Simulation summary

crystal  symmetry  method  remark  result  expt.
Pd₄Al₃  Immm  optB88-vdW  -  heat of formation -0.71 eV/atom  -
cubic potassium hexahydridosilicate  -  GGA-PBEsol  without LO-TO splitting  highest phonon wavenumber at q = 0 (without LO–TO splitting) 1749 cm⁻¹  highest zone-centre phonon 1739 cm⁻¹ (powder, Raman)
Ti₂ZrNi₄Sb₄  I4̄2m  GGA-PBEsol  -  direction-averaged hole mass mh (harmonic mean) 0.832 mₑ; GH 66.07 GPa; VRH Young's modulus 168.6 GPa; elastic stiffness coefficient c11 219.0 GPa; elastic stiffness coefficient c12 82.82 GPa; elastic stiffness coefficient c13 80.84 GPa  -
NbW₂MoC₄  Cmm2  PET-OMat-S (machine-learned potential)  without LO-TO splitting  highest phonon wavenumber at q = 0 (without LO–TO splitting) 654 cm⁻¹  -